{"compound": "Be1 Cd1 Se1 Te1", "space_group": "P3m1, no. 156", "method": "r2SCAN meta-GGA", "volume [Å³ per atom]": 25.7}
{"compound": "Ca2 F2 Se1", "space_group": "I4/mmm, no. 139", "method": "ωB97X", "volume [Å³ per atom]": 17.9}
{"compound": "Al1 As3 Ga3 Sb1", "space_group": "Amm2, no. 38", "method": "GGA-PBEsol", "volume [Å³ per atom]": 24.1}
{"compound": "Al1 B4 N3 P2", "space_group": "R3m, no. 160", "system": "ε_biax = -3% in the (0001) plane", "method": "GGA-PBEsol", "volume [Å³ per atom]": 8.6}
{"compound": "zinc-blende AlAs", "space_group": "F-43m", "method": "rSCAN", "volume [Å³ per atom]": 22.8, "measured": "volume = 22.67 Å³/atom (diffraction)"}
{"compound": "Ag1 Pd1 Sc1 Zn1", "space_group": "F-43m, no. 216", "method": "GGA-PBEsol", "volume [Å³ per atom]": 16.2}
{"compound": "C1 N3 V4", "space_group": "Pmm2, no. 25", "method": "r2SCAN meta-GGA", "volume [Å³ per atom]": 8.6}
{"compound": "MgHgS2", "space_group": "R3m", "system": "at 2 GPa", "method": "WC", "volume [Å³ per atom]": 23.3}